Crystal, Space group, System, Theory, Remark, Atomic volume [A^3/atom], lab value
K4SbTaO6, P3, -, DFT-PBE, -, 17.9, -
Nb₄TiCN₄, No. 160, at 7.5 GPa, DFT-PBE, -, 10.4, -
Fe₃CoPdNi, No. 38, +0.75% uniaxial deformation along [001], MACE-MPA-0 (machine-learned potential), -, 12.4, -
Ti₂Ni₂GeSi₃, No. 6, under biaxial strain of +1% in the (001) plane, DFT (LDA), -, 13.4, -
L12 Pt₃Fe, No. 221, -, EAM (force field), not the ground state, 13.9, volume 14.42 Å³/atom (diffraction)
CoNiSn₂, No. 58, -, BLYP, -, 18.5, -
Ba₂ScNbO₆, No. 123, -, DFT-PBEsol, -, 13.8, -
Ti₃CoPd₂Ge₃, No. 38, -2% uniaxial deformation along [001], DFT-PBE, -, 15.1, -
KMnI₃, No. 194, -, PW91+U, -, 41.0, -
MnRhNiGe, No. 216, -, DFT-PBEsol, -, 12.8, -
KYSn₂O₆, No. 123, -, DFT-PBE, -, 13.5, -
KCl, P63/mmc, -, DFT-PBE, -, 39.8, "KCl (Fm-3m): volume 31.08 Å³/atom (298 K, diffraction)"
TiGeO₄, No. 65, -, PBE+U, -, 10.5, -
TiTaC₂, No. 166, under biaxial strain of -3% in the (0001) plane, PET-OMat-S (machine-learned potential), -, 10.3, -
Cd₃SSe₂, No. 146, under biaxial strain of +2% in the (0001) plane, DFT-PBEsol, -, 27.6, -
TiWO₅, No. 6, at 7.5 GPa, DFT-PBEsol, -, 11.3, -